Computed values

- VFe₂Pt₂ (C2/m): DFT (PBEsol) (remark: doubtful) average volume per atom 13.1 Å³/atom
- Ca6S5 (C2/m): DFT (r2SCAN) average volume per atom 25.1 Å³/atom
- MnMoIr6 (P-6m2), 1 + 1 superlattice: DFT (PBEsol) average volume per atom 13.9 Å³/atom
- Ca6SnGeO2 (P4/mmm), 1 + 1 superlattice: DFT (r2SCAN) average volume per atom 21.7 Å³/atom
- Ru2BC (P-6m2), 1 + 1 superlattice: AM05 average volume per atom 9.7 Å³/atom
- CrFeIr₂ (Pmm2): DFT (r2SCAN) average volume per atom 12.5 Å³/atom
- ordered In₂Te₀.₅S₀.₅ (C2/m), periodic 2/2 multilayer: DFT (PBEsol) average volume per atom 26.9 Å³/atom
- L11 PtCu (R-3m): DFT (r2SCAN) average volume per atom 13.7 Å³/atom
- Ir3Co (I4/mmm): hybrid DFT (HSE06) (remark: doubtful) average volume per atom 13.6 Å³/atom
- KCuC2 (P4/mmm): hybrid DFT (HSE06) average volume per atom 23.2 Å³/atom [experimental value: KCuC2 (P42/mmc): volume = 22.92 Å³/atom (diffraction)]
- beta-PdCu: SevenNet-0 (machine-learned potential) average volume per atom 13.7 Å³/atom [experimental value: volume = 13.34 Å³/atom (diffraction)]
- zinc blende ZnS (F-43m): AFQMC average volume per atom 19.7 Å³/atom [experimental value: volume = 19.09 Å³/atom (diffraction)]
- Au2Zn3Cu3 (Pmmm), 1 + 1 superlattice: DFT (PBEsol) average volume per atom 13.6 Å³/atom
- Hf2Zr2RuRh3 (Amm2), 1 + 1 superlattice: DFT (r2SCAN) average volume per atom 17.7 Å³/atom
- Ag₄Pb₂Se₃S₃ (Cm), periodic 1/1 multilayer: MACE-MPA-0 (machine-learned potential) average volume per atom 27.8 Å³/atom
- CsScTe₂ (R-3m): DFT (r2SCAN) average volume per atom 36.3 Å³/atom
- Y₂CrFeIn (Pmmm), periodic 1/1 multilayer: hybrid DFT (HSE06) average volume per atom 21.0 Å³/atom
- Hf₃Zr₃Pt₄Ni₂ (Pm), periodic 1/1 multilayer: DFT (r2SCAN) average volume per atom 18.1 Å³/atom
- HfS₂ (P6₃/mmc): rev-vdW-DF2 average volume per atom 22.0 Å³/atom
- Pd₃CuAgSb (Pmmm), periodic 1/1 multilayer: hybrid DFT (HSE06) average volume per atom 15.9 Å³/atom
- Sc₃B (R-3m): PET-OMat-S (machine-learned potential) average volume per atom 20.8 Å³/atom
- Ba2Au2GaSn (P21/c), 2 + 2 superlattice: hybrid DFT (HSE06) average volume per atom 27.7 Å³/atom
- CaCu2Sn2 (C2/m): DFT (r2SCAN) average volume per atom 21.1 Å³/atom
- MgCN2 (R-3m): PET-OMAD-S (machine-learned potential) average volume per atom 10.8 Å³/atom